CaZrTa$_{2}$O$_{8}$ (#5), neutral Ta vacancy (site 2 of 2), 24-atom cell; PBEsol (remark: doubtful); computed widest gap near the Fermi level 2.530 eV
Mg$_{3}$Cd (10-11) (#194), 3.7 Å film; PBEsol (remark: doubtful); density of states within about 0.2 eV of the Fermi level 0.761 states/eV per atom
Mg$_{2}$ZnO$_{3}$ (#164), neutral Mg-on-Zn antisite defect, under +1.2% of biaxial strain in the (0001) plane ({111} on the underlying cubic axes), 24-atom cell, from the pure elements; PBE; formation energy -2.93 eV
Zr$_{2}$CSi (010) (#26), 5.0 Å film; PBEsol; density of states within about 0.2 eV of the Fermi level 0.800 states/eV per atom
cubic boron monoarsenide; PBEsol; lattice constant a 4.775 Å; density 5.232 g/cm³; mean distance to the nearest neighbour 2.067 Å; mean distance from B to its 4 nearest neighbours 2.067 Å; vs measured: a = 4.778 Å (zinc blende), density 5.22 g/cm³
In$_{2}$SeS (#187), Ge dopant on an In site (next to 1 In and 3 Se), 1 in 16; PBE+D3(BJ) (remark: doubtful: the moment doesn't fit the electron count, so bands are partly filled on this k-mesh); net spin moment of the cell 0.557 μB; largest spin moment on one atom 0.059 μB
Ba$_{4}$HfZr$_{3}$S$_{12}$ (#2); PET-OMAD-S (machine-learned potential); volume 24.2 Å³ per atom
SbFeO$_{3}$ (#161), neutral Sb vacancy, 30-atom cell; PBEsol (remark: doubtful); net spin moment of the cell 0.385 μB; largest spin moment on one atom 3.761 μB
yttrium monoaluminate (YAlO$_{3}$) (#155); PBE; computed widest gap near the Fermi level 4.178 eV; computed gap between filled and empty levels 4.178 eV
ScAlIn2O6 (Cm); SCAN; electron effective mass 0.32 electron masses
NbWO4, (100) film, about 11 Å thick ({110} on the underlying tetragonal axes), with Se for the outermost O; r²SCAN; work function 4.69 eV
NiAl$_{6}$ (11-20) (#166), 5.6 Å film; EAM (force field); surface energy 1.16 J/m²
PdPtAsI (R3m), sheet, 2 layers; PBE+D3(BJ) (remark: doubtful); work function 4.69 eV
MgZn2HgSe4 (Pmm2), Cl substituting for Se (next to 2 Hg and 2 Zn), 1 in 16; PBE; lattice constant a 4.182 Å; lattice constant b 8.347 Å; lattice constant c 6.061 Å; mean distance from the doped site to its 4 nearest neighbours 2.822 Å; change in volume per atom 1.633 %
WMoTe$_{4}$ (#31); PBE+D3(BJ); density of states within about 0.4 eV of the Fermi level 0.334 states/eV per atom
molybdic oxide (MoO$_{3}$) (#221), neutral Mo interstitial, 32-atom cell; PBEsol; largest shift of a host atom 0.174 Å
alpha-PbO2-type germanium oxide; PBEsol; lattice constant a 4.326 Å; lattice constant b 5.346 Å; lattice constant c 4.792 Å; density 6.271 g/cm³; mean distance to the nearest neighbour 1.875 Å; shortest distance between two atoms 1.875 Å; vs measured: GeO2 (amorphous, vitreous): density 3.637 g/cm³ (298 K)
Li$_{3}$Al$_{2}$ (#166), Zn dopant on an Al site, 12.5% Zn; PBEsol; density of states within about 0.4 eV of the Fermi level 0.227 states/eV per atom
TaNbO$_{5}$ (010) (#8), 9.6 Å film; vdW-DF-C09; computed smallest direct gap 2.064 eV
W$_{2}$SSe$_{3}$ (#10), ultrathin sheet, 2 layers; HSE06@PBE; computed band gap 1.80 eV
CdSnSb2 (P3m1), neutral Sb vacancy (next to 3 Cd and 1 Sn), 36-atom cell; PBEsol; mean outward shift of the defect site's first shell of neighbours 0.049 Å; largest shift of a host atom 0.612 Å
ScCu$_{2}$InO$_{4}$ (#164); PBEsol; computed widest gap near the Fermi level 0.761 eV; computed gap between filled and empty levels 0.761 eV
Ga$_{2}$TeSe (#186), ultrathin sheet, 3 layers; HSE06@PBE (remark: doubtful); electron affinity 4.50 eV
Lu$_{2}$Co$_{5}$RuB$_{4}$ (#65); PBEsol; density of states within about 0.4 eV of the Fermi level 0.590 states/eV per atom; energy of mixing from LuCo3B2 and LuRu3B2 in the P6/mmm structure 17.64 meV/atom